Simulation summary

At the PBE level, LuInGaAlO6 (space group Cm) shows a lattice constant a of 12.08 Å, a lattice constant b of 3.262 Å, a lattice constant c of 6.061 Å, a density of 6.752 g/cm³, a mean distance to the nearest neighbour of 1.941 Å and a β of the conventional cell of 96.72 °.
Experimentally, unstrained Re (P63/mmc) has a volume of 14.71 Å³/atom (diffraction). According to PET-OMat-S (machine-learned potential), hexagonal close-packed Re (+1% isotropic strain within the (11$\bar{2}$0) plane) has a volume of 15 Å³ per atom.
According to HSE06+D3(BJ), ordered Cd$_{0.5}$Zn$_{0.5}$O (space group Pmc2$_{1}$) (P1-ordered, unlike-pair fraction 67%) has a theoretical band gap of 1.5 eV.
According to PBE, LaAuSi (space group I41md) (on the lattice of LaNiSi) has a mean distance to the nearest neighbour of 2.619 Å and a mean distance from the Au site to its 3 nearest neighbours of 2.379 Å.
According to LDA, CuAu-ordered Ga$_{0.5}$Al$_{0.5}$As (space group P$\bar{4}$m2) (uniaxial strain ∥ [001]: -1%) has a theoretical band gap of 1.0 eV.
According to SevenNet-l3i5+D3(BJ) (machine-learned potential), SnSi3O8 (space group C2/m) has a formation energy of -2.4 eV per atom.
According to LDA, InGa3S4 (space group P3m1) (-3% uniaxial strain along [1-100]) has a volume of 21 Å³ per atom.
According to PW91, trigonal InGaAl2N4 (indium gallium aluminum nitride) (space group P3m1, No. 156) has a hole mass (harmonic mean over directions) of 0.629 m_e.